First-principles data

PET-OMat-S (machine-learned potential) predicts that CaF2-type iron disilicide (+1.2% biaxial strain parallel to (001)) (remark: without LO-TO splitting) has a highest zone-center phonon of 312 cm⁻¹.
Stillinger-Weber (force field) predicts that Cd3ZnS3Te (P3m1) (+1.5% biaxial strain parallel to (0001)) has a lowest optical phonon at the zone centre (negative if imaginary) of 48.40 cm⁻¹.
PBEsol gives BiAlO3 (Cm) a highest zone-centre vibration of the computed cell of 748.1 cm⁻¹.
r2SCAN0 predicts that YInTe2 (R-3m) has a computed smallest direct gap of 2.168 eV.
PBEsol predicts that TiNbGe (Ima2) has a computed band gap of 0.00 eV.
r2SCAN predicts that Fr6H2BrCl3 (Cm) (-3% biaxial strain in the (100) plane) has a longest distance from Cl to its first shell of neighbours of 3.576 Å and a strain normal to the (100) plane of 3.203 %.
r2SCAN+D3(BJ) predicts that GaAt3 (C2/m) has a density of 7.380 g/cm³, a mean distance to the nearest neighbour of 2.889 Å, a lattice constant a of 7.213 Å, a lattice constant b of 12.51 Å, a lattice constant c of 7.340 Å and a β of the conventional cell of 108.0 °.
WC gives Cd2HgSnS4 (Pmm2) a volume of 27.2 Å³ per atom.
PBEsol predicts that Na2HgGeSSe3 (Cm) has a shear modulus (Hill average) of 9.52 GPa, a Young's modulus (Hill average) of 25.70 GPa, a highest zone-centre vibration of the computed cell of 351.9 cm⁻¹, a Poisson's ratio (Hill average) of 0.349, a longitudinal speed of sound in a polycrystal of 2.914 km/s and a transverse speed of sound in a polycrystal of 1.402 km/s.
r2SCAN+D3(BJ)-ATM gives Ga4N3P (P-43m) a formation energy of -0.42 eV per atom.
GAM predicts that calcium trisulfide (Aea2) (-1.5% biaxial strain parallel to (001)) has a lowest optical phonon at the zone centre (negative if imaginary) of 32.11 cm⁻¹, a mean electronic relative permittivity of 5.018 and a long-wavelength refractive index (mean over directions) of 2.240.
As measured, unstrained BP (F-43m) has a volume of 11.68 Å³/atom (diffraction). PET-MAD-S 1.6 (machine-learned potential) gives zinc-blende boron monophosphide (+1% [110] uniaxial strain) a volume of 11.8 Å³ per atom.